With PBE+rVV10L, we obtain for trigonal ordered SnS0.5Se1.5 (P-3m1) (ordering with P-3m1 symmetry, 25% of pairs unlike) (remark: doubtful: it includes the strain energy of another functional's geometry) a ΔEf of -0.4 eV per atom.
Calculations on α-cristobalite silica (P43212) with PBE+D2 yield a theoretical minimum vertical band gap of 5.617 eV. In the lab, SiO2 (P42/mnm) shows an optical gap of 8.75 eV (single crystal, 290 K, optical absorption threshold).
Calculations on monoclinic Nb4AlN5 (C2/m) (under biaxial strain of -2% in the (100) plane) with DFT-PBE yield a near-Fermi-level density of states (DOS, window half-width ≈ 0.2 eV) of 0.339 states/eV per atom and a mean in-plane stress σ∥ (positive = tensile) of -7.946 GPa.
Calculations on rhombohedral zinc metastannate (ZnSnO3) (R32) with rigid-ion Morse (force field) yield a volume of 11 A^3/atom.